Calculated properties

1. Mg4Rh4PbSi3 in No. 107: GGA-PBEsol (remark: without LO-TO splitting) highest zone-center phonon 362 cm⁻¹
2. TiSi2-type TiGe2, (001)-plane biaxial strain: +1%: PET-MAD-S 1.6 (machine-learned potential) (remark: without LO-TO splitting) highest zone-center phonon 310 cm⁻¹
3. Sr6S5Te in No. 12: GGA-PBEsol (remark: without LO-TO splitting) highest zone-center phonon 243 cm⁻¹
4. CdCuOS in No. 129: GGA-PBEsol (remark: without LO-TO splitting) highest zone-center phonon 577 cm⁻¹
5. Sr2CuPbTe4 in No. 10: GGA-PBEsol (remark: without LO-TO splitting) highest zone-center phonon 161 cm⁻¹
6. GeO2 in No. 61: GGA-PBEsol (remark: without LO-TO splitting) highest zone-center phonon 814 cm⁻¹; vs observed: GeO2 (rutile-type, P42/mnm): highest zone-centre phonon 873 cm⁻¹ (300 K, micro-Raman spectroscopy)
7. ordered Mg0.75Zn0.25Ge2 in No. 166: MACE-MPA-0 (machine-learned potential) (remark: without LO-TO splitting) highest zone-center phonon 223 cm⁻¹
8. LiIrS2 in No. 156: PET-OMat-S (machine-learned potential) (remark: without LO-TO splitting) highest zone-center phonon 397 cm⁻¹
9. CuGa4AlTe8 in No. 111: r2SCAN meta-GGA (remark: without LO-TO splitting) highest zone-center phonon 315 cm⁻¹
10. Ga4Al2NSb5 in No. 156: r2SCAN meta-GGA (remark: without LO-TO splitting) highest zone-center phonon 590 cm⁻¹
11. La2ZnNiO6 in No. 148: r2SCAN meta-GGA (remark: without LO-TO splitting) highest zone-center phonon 659 cm⁻¹
12. SrAuSn in P4/nmm: SevenNet-l3i5 (machine-learned potential) (remark: without LO-TO splitting) highest zone-center phonon 113 cm⁻¹